Computed values

compound; space group; theory; remark; result; measured
Ti3Ta3Al2C4; No. 164; PET-OMat-S (machine-learned potential); -; single-crystal elastic constant C44 134.1 GPa; -
Sb3InS3Se3; No. 160; PET-OMAD-S+D3(BJ) (machine-learned potential); -; "single-crystal elastic constant C44 25.98 GPa; Poisson's ratio (Hill) 0.303"; -
Nb8Ni2AlSi; No. 89; PET-OMat-S (machine-learned potential); -; "single-crystal elastic constant C44 86.10 GPa; Poisson's ratio (Hill) 0.308; vL (polycrystal) 6.028 km/s; vt (polycrystal) 3.174 km/s; θD^el 415.1 K"; -
trigonal Te; No. 152; DFT-PBEsol; doubtful; "single-crystal elastic constant C44 45.55 GPa; Poisson's ratio (Hill) 0.236; vL (polycrystal) 3.203 km/s; vt (polycrystal) 1.884 km/s; θD^el 195.7 K"; C44 30.9 GPa (at room temperature, on a single crystal), Poisson's ratio 0.33 (hexagonal), longitudinal speed of sound 2610 m/s, transverse speed of sound 1.41 km/s (polycrystal, 98% dense, ultrasonic pulse-echo), Debye temperature 153 K (low-temperature value)
L12 TaIr3; No. 221; PW91; -; "single-crystal elastic constant C44 248.0 GPa; Poisson's ratio (Hill) 0.244; vL (polycrystal) 5.327 km/s; vt (polycrystal) 3.098 km/s; θD^el 414.1 K"; -
BiInSe2Te; R3m; PET-OMAD-S+D3(BJ) (machine-learned potential); -; "single-crystal elastic constant C44 17.58 GPa; Poisson's ratio (Hill) 0.345"; -
NaBiRu2O6; P4/mmm; MACE-MPA-0 (machine-learned potential); -; "single-crystal elastic constant C44 39.16 GPa; Poisson's ratio (Hill) 0.372; vL (polycrystal) 5.590 km/s; vt (polycrystal) 2.521 km/s; θD^el 366.0 K"; -
TiSiC2; No. 186; PET-MAD-S 1.6+D3(BJ) (machine-learned potential); -; single-crystal elastic constant C44 79.98 GPa; -